ZrSiC2 [P3m1], +1.6% biaxial strain in the (0001) plane
functional: LDA
CBM effective mass: 0.73 m0

NiPtCoFe [Pmmm], -0.5% uniaxial strain along [010]
functional: PBEsol
lattice parameter along the a axis: 3.591 Å
b lattice parameter: 3.590 Å
cell parameter along the c axis: 3.691 Å
theoretical density: 12.86 g/cm^3
average nearest-neighbor distance: 2.539 Å
smallest first-neighbour distance of platinum: 2.539 Å

TiZrS4 [P-3m1], -2.4% biaxial strain in the (0001) plane
functional: MACE-MPA-0+D3(BJ) (machine-learned potential)
volume: 20 Å3/atom

boron nitride (BN) [P-6m2], -3% biaxial strain in the (0001) plane
functional: LDA
remark: doubtful
hole eff. mass (directional harmonic avg.): 0.839 m0

Cu4CaLi [Cmmm], +1.5% biaxial strain in the (100) plane, other dimensions held
functional: PBE
average nearest-neighbor distance: 2.614 Å
smallest first-neighbour distance of copper: 2.517 Å
distance from copper to the furthest atom in its first coordination sphere: 3.078 Å

SiSn [R3m], +3.6% shear strain between [1-100] and [11-20]
functional: AM05
electronic DOS in a window of about ±0.2 eV centered on the Fermi energy: 0.097 states/eV per atom

sillimanite (Al2SiO5) [Pnma], -0.8% biaxial strain in the (100) plane
functional: HSE06@PBE
calculated Eg^dir: 7.317 eV
experimental value: unstrained Al2SiO5 (Pnma): band gap 9.1 eV (single crystal, XPS valence edge plus core-level electron energy loss onset)

Au3Cl2Br [I4/mmm]
functional: PBE
remark: doubtful: the cell is unstable against strain in DFT
elastic stiffness constant C11: 42.65 GPa
elastic stiffness constant C12: 43.43 GPa
elastic stiffness constant C13: 47.84 GPa
elastic stiffness constant C33: 78.75 GPa
elastic stiffness constant C44: -2.79 GPa

GaAl2As2Sb [P3m1]
functional: PET-OMAD-S (machine-learned potential)
min. optical phonon freq. at Γ (imag. as negative): 50.55 cm^-1

WNbGeSi3 [Amm2], +1.2% biaxial strain in the (100) plane
functional: PET-OMat-S (machine-learned potential)
strain energy per atom: 6.238 meV per atom
half-trace of the in-plane stress tensor (compression negative): 5.402 GPa

4H-germanium
functional: GFN1-xTB (tight binding)
volume: 24 Å3/atom
experimental value: Ge (Fd-3m): volume 22.63 Å³/atom (diffraction)

rock-salt GeSe [Fm-3m]
functional: PBEsol
K0: 66 GPa
experimental value: GeSe (Pnma): bulk modulus 37.9 GPa

BiAuCs2I6 [P4/mmm]
functional: PBEsol
remark: doubtful
electronic DOS in a window of about ±0.2 eV centered on the Fermi energy: 0.200 states/eV per atom

WCu [R-3m], -2.25% biaxial strain in the (0001) plane
functional: EAM (force field)
volume: 15 Å3/atom

lead titanate (PbTiO3) [R3m], +1% uniaxial strain along [0001]
functional: PBEsol0
calculated Eg^dir: 4.185 eV

Ti2LaKO6 [Amm2]
functional: PBEsol
ΔEf: -3.2 eV per atom

CaBaHfZrO6 [Pm], +3% uniaxial strain along [100]
functional: r²SCAN
volume: 14 Å3/atom

PtPdSi2 [P21/m], -2% biaxial strain in the (001) plane
functional: PBEsol
distance from silicon to the furthest atom in its first coordination sphere: 2.756 Å
ε⊥ (normal to the (001) plane): 2.048 %

GeSi11 [Pmm2], +3% uniaxial strain along [010], other dimensions held
functional: Tersoff (force field)
strain energy per atom: 9.776 meV per atom
uniaxial stress (tension positive): 5.073 GPa

periclase (magnesium oxide), +2.4% biaxial strain in the (001) plane
functional: PBE
theoretical density: 3.383 g/cm^3
average nearest-neighbor distance: 2.092 Å
smallest first-neighbour distance of oxygen: 2.092 Å
distance from oxygen to the furthest atom in its first coordination sphere: 2.174 Å
ε⊥ (normal to the (001) plane): -1.486 %
experimental value: unstrained MgO (periclase, Fm-3m): density 3.6 g/cm³ (specific gravity)

TiPbLa2O6 [I4/m]
functional: PBE
CBM effective mass: 1.16 m0

TiZr [Pm-3m]
functional: PBEsol
volume: 19 Å3/atom

Ni3Ti4P8 [P-4m2], -2.4% biaxial strain in the (001) plane
functional: PBE
lattice parameter along the a axis: 3.399 Å
cell parameter along the c axis: 17.31 Å
theoretical density: 5.109 g/cm^3
average nearest-neighbor distance: 2.367 Å
smallest first-neighbour distance of nickel: 2.178 Å
distance from nickel to the furthest atom in its first coordination sphere: 2.404 Å

AlGaSb2 [R3m], -1% biaxial strain in the (0001) plane
functional: PBEsol
calculated energy gap: 0.4 eV

AlBP2, sheet
functional: LDA
remark: without LO-TO splitting
maximum zone-center phonon frequency (no LO-TO splitting): 879 cm^-1

NbInSr2O6 [Fm-3m]
functional: PBEsol
ΔEf: -2.7 eV per atom

ScBaBO3F2 [P-62c]
functional: r²SCAN
remark: without LO-TO splitting
maximum zone-center phonon frequency (no LO-TO splitting): 1260 cm^-1

CdSiBi2 [P-4m2]
functional: LDA
electronic DOS in a window of about ±0.2 eV centered on the Fermi energy: 0.479 states/eV per atom

AlFeMnAs [P2_1], -1% uniaxial strain along [100]
functional: LAK
total magnetic moment per atom: 1.1 μ_B/atom

B2 cesium bromide
functional: PBEsol
volume: 38 Å3/atom

Pb2Ga2S5 [P-3m1]
functional: rev-vdW-DF2
volume: 22 Å3/atom

Sn4TaS9Se [P3m1]
functional: r²SCAN
electronic DOS in a window of about ±0.4 eV centered on the Fermi energy: 0.149 states/eV per atom